trigonal EuMg2Bi2 (space group P-3m1)
functional: DFT-PBE
cell volume per atom: 31.8 Å3/atom
observed: volume = 30.90 Å³/atom (173 K, diffraction)

tetragonal W2Os5AlB2 (space group P4/mbm)
functional: DFT-PBE
cell volume per atom: 12.8 Å3/atom

V2O2BrCl (space group R3)
functional: DFT-PBE
cell volume per atom: 19.2 Å3/atom

rhombohedral thulium(III) oxide (space group R-3c)
functional: DFT-r2SCAN
cell volume per atom: 13.7 Å3/atom
observed: Tm2O3 (Ia-3): volume = 14.43 Å³/atom (diffraction)

TmTiSbO6 (space group P312)
functional: DFT-r2SCAN
cell volume per atom: 12.2 Å3/atom

hexagonal beryllium dinitride (space group P6_3/m)
functional: r2SCAN+rVV10
cell volume per atom: 9.3 Å3/atom

Na6BiSb (space group R-3m)
functional: DFT-PBE
cell volume per atom: 27.6 Å3/atom

monoclinic Cu3FeS4 (space group P2_1/m)
functional: DFT-PBE
cell volume per atom: 17.3 Å3/atom

orthorhombic LiBe2FeO4 (space group I2_12_12_1)
functional: r2SCAN+U
cell volume per atom: 9.0 Å3/atom

orthorhombic K3Br3F10 (space group Cmmm)
functional: DFT-PBE
cell volume per atom: 27.5 Å3/atom

rhombohedral Cs2KCr3F12 (space group R-3m)
functional: DFT-r2SCAN
cell volume per atom: 16.3 Å3/atom

tetragonal CaMn2Ge2 (space group I4/mmm)
functional: DFT-r2SCAN
cell volume per atom: 18.9 Å3/atom
observed: volume = 18.92 Å³/atom (diffraction)

hexagonal Mg3Ir (space group P6_3/mmc)
functional: DFT-r2SCAN
cell volume per atom: 18.4 Å3/atom
observed: volume = 18.43 Å³/atom (diffraction)

PbHgF4 (space group P4/mmm)
functional: r2SCAN+rVV10
cell volume per atom: 15.4 Å3/atom

hexagonal LaNi2Al3 (space group P6/mmm)
functional: DFT-r2SCAN
cell volume per atom: 16.8 Å3/atom
observed: LaNi2Al3 (Cmcm): volume = 17.06 Å³/atom (diffraction)

ThHfN2 (space group Pnma)
functional: DFT-r2SCAN
cell volume per atom: 14.5 Å3/atom